We ran PET-OMAD-S (machine-learned potential) on orthorhombic NbNi3 [Pmmn, #59] (+2% uniaxial strain along [010]) (remark: without LO-TO splitting) and found that its top zone-centre optical mode is 268 1/cm. When monoclinic TaNbAs4 [Cm, #8] (-1.5% uniaxial strain along [001]) is calculated with r2SCAN meta-GGA (remark: without LO-TO splitting), the top zone-centre optical mode is 292 1/cm. We ran DFT (PBEsol) on triclinic GaPOTeSe2 [P1, #1] (remark: without LO-TO splitting) and found that its top zone-centre optical mode is 917 1/cm. We ran PET-OMat-S (machine-learned potential) on InCdAs2 [P2/m] (remark: without LO-TO splitting) and found that its top zone-centre optical mode is 226 1/cm. We ran PET-OMAD-S (machine-learned potential) on gallium(III) antimonide (at 1 GPa) (remark: without LO-TO splitting) and found that its top zone-centre optical mode is 220 1/cm. As measured, GaSb (zinc blende, F-43m) at ambient pressure has a highest zone-centre phonon of 225.6 cm⁻¹ (Raman scattering). We ran SevenNet-0+D3(BJ) (machine-learned potential) on rhombohedral CdZn3SnO6 [R3m, #160] (remark: without LO-TO splitting) and found that its top zone-centre optical mode is 578 1/cm. We ran rev-vdW-DF2 on orthorhombic Ca2Au [Cmce, #64] (+1% uniaxial strain along [100]) (remark: without LO-TO splitting) and found that its top zone-centre optical mode is 181 1/cm. We ran PET-MAD-S 1.6 (machine-learned potential) on NiAs-type titanium monosulphide (-2.4% uniaxial strain along [1-100]) (remark: without LO-TO splitting) and found that its top zone-centre optical mode is 335 1/cm.